BiHgLaO (space group P4/nmm); DFT (PBEsol); volume per atom 23.3 Å³ per atom
RbLiGa2S4 (space group I-4), +3% biaxial strain in the (100) plane; HSE06 hybrid DFT; volume per atom 24.9 Å³ per atom
Ga2RhIn3 (space group Immm); r2SCAN meta-GGA; volume per atom 20.1 Å³ per atom
Sr3Sc4O9 (space group R3); DFT (PBEsol); volume per atom 13.5 Å³ per atom
In2Ga2TeS5 (space group Cm); r2SCAN+D3(BJ); volume per atom 24.1 Å³ per atom
ZnAu2SiTe4 (space group I-4); DFT (PBEsol); volume per atom 28.6 Å³ per atom
ordered In0.5Ga0.5As0.75Sb0.25 (space group P3m1), +0.5% biaxial strain in the (0001) plane; PET-OMat-S (machine-learned potential); volume per atom 28.6 Å³ per atom
ZnTa2Se6 (space group P42/mnm); SevenNet-0 (machine-learned potential); volume per atom 24.2 Å³ per atom
Mo6Ta (space group R-3m), +1% biaxial strain in the (0001) plane; MACE-MPA-0 (machine-learned potential); volume per atom 16.1 Å³ per atom
FeSe (iron(II) selenide) (space group P63/mmc); MACE-MPA-0 (machine-learned potential); volume per atom 16.0 Å³ per atom [measured: volume = 17.02 Å³/atom (diffraction)]
Pt4AgTiCu4 (space group Pmmm), -4.5% biaxial strain in the (100) plane; DFT (PBEsol); volume per atom 13.4 Å³ per atom
ordered In0.25Al0.75P0.5Sb0.5 (space group Cm), +2% biaxial strain in the (001) plane; DFT (PBEsol); volume per atom 26.1 Å³ per atom